Computed values

HSE06@PBE predicts that the AgPS3(110) surface in C2/m, monoclinic (11.3 Å film) has a theoretical E_g of 2.66 eV. AM05 predicts that the HfZr3O8(001) surface in Immm, orthorhombic (6.9 Å film) has a theoretical E_g of 3.61 eV. PBEsol+D3 predicts that In4GaAs2Sb3 in Cm (remark: doubtful: it includes the strain energy of another functional's geometry) has a formation energy from the elements of -0.12 eV per atom. DFT-PBEsol gives the (110) surface of MnFeCo2 in P4mm (3.4 Å film) an electron work function of 4.68 eV. DFT-PBEsol predicts that rock-salt titanium carbide has a DOS near E_F (about ±0.2 eV) of 0.152 states/eV per atom and a Fermi-surface average of v_F of 5.619 10⁵ m/s. DFT (r2SCAN) gives the (110) surface of ZnSnSb2 in I-42d (8.9 Å film) a conduction band minimum below the vacuum level of 4.48 eV. optB86b-vdW predicts that the ZrCuSiAs(100) surface in P4/nmm, tetragonal (7.3 Å film) has a DOS near E_F (about ±0.2 eV) of 0.514 states/eV per atom. HSE06@PBE predicts that ZnGeN2 (zinc germanium nitride) in P2_1/c, monoclinic has a theoretical min. direct gap of 3.013 eV. Experiment gives ZnGeN2 (Pna21) a band gap of 3.42 eV (powder). DFT-PBE predicts that an ultrathin sheet of FeBr3 (iron(III) bromide) in R-3, rhombohedral (2 layers) has a largest atomic spin magnetic moment of 3.713 Bohr magnetons. SCAN predicts that aluminum incorporated on the nickel sublattice (AlNi) in ε-FeSi-type nickel monosilicide (6.25% Al) has a DOS near E_F (about ±0.4 eV) of 0.392 states/eV per atom. DFT-PBE predicts that the body-centered cubic niobium(001) surface (11.6 Å film) has a mean nearest-neighbour distance of 2.802 angstrom, a separation of the film's two opposite outermost atomic planes of 9.547 angstrom and a minimum interatomic distance of 2.751 angstrom. DFT (r2SCAN) predicts that the (11-20) surface of TiSnSe in P3m1 (8.4 Å film) has a DOS near E_F (about ±0.2 eV) of 0.609 states/eV per atom. MEAM (force field) predicts that PdNi in P-6m2 has a bulk modulus B_0 of 185 GPa. PET-MAD-S 1.6 (machine-learned potential) predicts that a neutral nitrogen vacancy (VN) in ScInN2 in I4_1/amd, tetragonal (32-atom cell, from the pure elements) has a defect formation energy of 2.09 eV. DFT-PBEsol gives the InScO3(100) surface in C2/m, monoclinic (17.2 Å film) a specific surface energy of 0.99 J/m². PET-OMat-S (machine-learned potential) gives an ultrathin sheet of 3R-niobium disulfide (1 layer) (remark: doubtful: it includes the strain energy of another functional's geometry) a formation energy from the elements of -1.02 eV per atom. DFT (r2SCAN) gives a neutral C vacancy (site 2 of 2) in Ta6C2N in P312 (27-atom cell, from the pure elements) a defect formation energy of 2.46 eV. DFT (r2SCAN) predicts that lithium incorporated on the magnesium sublattice (LiMg) in S-MgCuAl2 (1 in 12) has a lattice parameter a of 3.988 angstrom, a length of lattice vector b of 9.227 angstrom, a lattice parameter c of 7.037 angstrom, an average distance from the dopant site to its 13 nearest neighbors of 2.971 angstrom and a change in cell volume per atom of -0.172 %. DFT (LDA) predicts that an ultrathin sheet of Zn3SiSe in P3m1, trigonal (2 layers) has a DOS near E_F (about ±0.2 eV) of 0.188 states/eV per atom. DFT-PBEsol predicts that the B2 cobalt aluminide(110) surface in Pm-3m, cubic (8.0 Å film) has a specific surface energy of 2.44 J/m². DFT-PBEsol predicts that Hg2SSe in P3m1, trigonal has a formation energy from the elements of -0.18 eV per atom. DFT (r2SCAN) gives rock-salt magnesium oxide an average volume per atom of 9.2 Å³/atom. As measured, it has a volume of 9.34 Å³/atom (diffraction). PBE+D3(BJ) predicts that Bi4S3Se3 in C2/m, monoclinic has a lattice parameter a of 18.90 angstrom, a length of lattice vector b of 4.072 angstrom, a lattice parameter c of 7.044 angstrom, a ρ of 7.212 g/cm³, a mean nearest-neighbour distance of 2.809 angstrom and an interaxial angle β in the conventional cell of 96.77 deg. DFT-PBE predicts that the (100) surface of MnP-type PtGe in Pnma (8.6 Å film) has a DOS near E_F (about ±0.2 eV) of 0.455 states/eV per atom. DFT-PBE gives a (110) slab of cubic diamond (carbon) (5.0 Å film, hydrogen-capped) a valence band maximum below the vacuum level of 3.50 eV. DFT-PBEsol gives HfTa4C5 in R-3m a formation energy from the elements of -0.77 eV per atom. LAK gives aluminum incorporated on the magnesium sublattice (AlMg) in MgCuSn in F-43m, cubic (1 in 8) a DOS near E_F (about ±0.4 eV) of 0.298 states/eV per atom. DFT-PBEsol gives Cl substituting for O in calcite LuBO3 in R-3c (16.7% Cl) a total spin magnetic moment of the cell of 1 Bohr magnetons and a largest atomic spin magnetic moment of 0.228 Bohr magnetons. DFT-PBEsol predicts that the PbBi(110) surface in P4/mmm, tetragonal (12.2 Å film) has a DOS near E_F (about ±0.2 eV) of 0.599 states/eV per atom. rev-vdW-DF2 predicts that a neutral carbon vacancy (VC) (site 1 of 4) in MoSi3C4 in P3m1, trigonal (32-atom cell, from the pure elements) (remark: doubtful: it includes the strain energy of another functional's geometry) has a defect formation energy of 0.69 eV. DFT (r2SCAN) gives HfMoN2 in P-6m2 a formation energy from the elements of -1.10 eV per atom. DFT (r2SCAN) gives TiMoN2 in P-6m2 a DOS near E_F (about ±0.4 eV) of 0.291 states/eV per atom.